First-principles data

Compound; Symmetry; System; Method; Volume [Å³ per atom]; experimental value
Mg4IrCu; I422; -; HISS; 18.1; -
CsZnTlF4; I4mm; -; HSE06 hybrid DFT; 18.9; -
Mn6InGaC2; Fm-3m; +2% uniaxial strain along [001]; HSE06 hybrid DFT; 14.9; -
CdPb2Sn2Te5; Imm2; -; r2SCAN meta-GGA; 32.5; -
Nb2CoRh5; I4/mmm; -; DFT (PBEsol); 13.8; -
Ti6Zn2AlIn3; I4mm; -; OFR2; 16.9; -
ScTaO4; C2/c; -; DFT (PBEsol); 10.9; -
Hf2ZrTiS4Se4; C2/m; -; rVV10; 23.6; -
Li6InSn; P-6m2; -; AM05; 18.5; -
V3Ru; Fm-3m; -; r2SCAN meta-GGA; 13.1; -
BiInS3; P2_1/m; -; MACE-MPA-0 (machine-learned potential); 26.3; -
galena (PbS); Fm-3m; under biaxial strain of -2% in the (111) plane; WC; 25.5; unstrained PbS (Fm-3m): volume = 26.06 Å³/atom (250 K, diffraction)